Task: estimate the PBEsol result for CdCr2VO6 (#146).
Answer: volume 10.2 Å³/atom

Task: estimate the PBEsol result for CuInSb (I4mm).
Answer: lowest optical phonon at the zone centre (negative if imaginary) 23.49 cm⁻¹

Task: estimate the BLYP+D3(BJ) result for Se (#166) (at 4 GPa).
Answer: volume 23.8 Å³/atom
In the lab, Se (P21/c) at ambient pressure shows a volume of 29.25 Å³/atom (150 K, diffraction).

Task: estimate the HSE06 result for rocksalt SrO (#225) ((110) biaxial strain, ε = +1%).
Answer: calculated smallest direct gap 4.875 eV, hole mass (harmonic mean over directions) 0.965 m_e, energy relative to the unstrained cell 2.105 meV/atom and mean in-plane stress, positive in tension 1.872 GPa
As measured, unstrained SrO (NaCl structure, Fm-3m) has a smallest direct gap of 5.79 eV (2 K, at X).

Task: estimate the Stillinger-Weber (force field) result for CdZn4Se3Te2 (#8).
Answer: volume 25.9 Å³/atom

Task: estimate the r2SCAN+SOC result for ReZrSe4 (#65).
Answer: density of states within about 0.2 eV of the Fermi level 0.521 states/eV per atom, largest spin moment on one atom 1.409 μB and largest orbital moment on one atom, in size 0.007 μB

Q: What does vdW-DF3-opt1 give for hexagonal diamond Si (#194) (under +0.75% shear between [11-20] and [0001])?
A: The calculated band gap is 0.40 eV.
When unstrained Si (4-layer polytype, P63/mmc) is measured, the band gap is 1.2 eV (optical transmission).

Task: estimate the PBEsol result for Y3SnN (#221).
Answer: bulk modulus 97 GPa

Task: estimate the MACE-MPA-0 (machine-learned potential) result for TiV3O8 (#6).
Answer: volume 16.9 Å³/atom

Q: What does r2SCANh give for CsInVCl6 (P312) (spins parallel)?
A: The largest spin moment on one atom is 2.604 μB.

Q: What does HSE06 give for Ga2Se2S (#8) (constrained to the Sb2Se2S lattice) (remark: doubtful: a control may not isolate what it is meant to, or may not be quite as described)?
A: The calculated smallest direct gap is 1.178 eV and the hole mass (harmonic mean over directions) is 0.617 m_e.

Task: estimate the PBEsol result for NbPt8 (#139).
Answer: energy of formation -0.39 eV/atom

Task: estimate the r²SCAN result for Na2GeSSe2 (#36).
Answer: mean electron mass 0.44 m_e

Task: estimate the r²SCAN result for Ti2FeIr2PdZnGa (I212121) (+2.4% uniaxial strain along [100], other dimensions held).
Answer: density of states within about 0.4 eV of the Fermi level 0.458 states/eV per atom, spin polarisation near the Fermi level -9.80 % and largest spin moment on one atom 1.682 μB

Q: What does HISS give for Ti4Ru2NiAl9 (#99) (uniaxial [001] strain of +2%)?
A: The calculated band gap is 0.00 eV.

Q: What does PET-MAD-S 1.6 (machine-learned potential) give for Al5Ga3N4As4 (#8)?
A: The lowest optical phonon at the zone centre (negative if imaginary) is 55.31 cm⁻¹.

Q: What does HSE06 give for Y4AsSb2Se (#74) (46% unlike-species pairs, Imma ordering)?
A: The density of states within about 0.4 eV of the Fermi level is 0.227 states/eV per atom.

Q: What does r²SCAN give for ScRhCoGe (#216) (at 15 GPa)?
A: The net moment is 0.26 μB/atom.

Q: What does PBE0 give for Zn2In2As2SeS (#6) (under +2.25% shear between [100] and [010])?
A: The calculated band gap is 1.52 eV.

Q: What does PET-OMAD-S (machine-learned potential) give for WV4 (#87) ((001) biaxial strain, ε = -1%)?
A: The energy relative to the unstrained cell is 1.984 meV/atom and the mean in-plane stress, positive in tension is -2.408 GPa.

Task: estimate the optB88-vdW result for IrF3 (#167) (remark: doubtful).
Answer: mean electron mass 6.40 m_e

Q: What does MACE-MPA-0 (machine-learned potential) give for Ba2CuFeO3S (#129)?
A: The lowest optical phonon at the zone centre (negative if imaginary) is 26.58 cm⁻¹.

Task: estimate the r²SCAN result for Lu3Co2Zn (#123) (constrained to the Y3Co2Zn lattice).
Answer: transverse speed of sound in a polycrystal 2.061 km/s and elastic Debye temperature 246.7 K

Q: What does vdW-DF-cx give for RbYIn2Br6 (#146) (remark: doubtful: it includes the strain energy of another functional's geometry)?
A: The energy of formation is -1.66 eV/atom.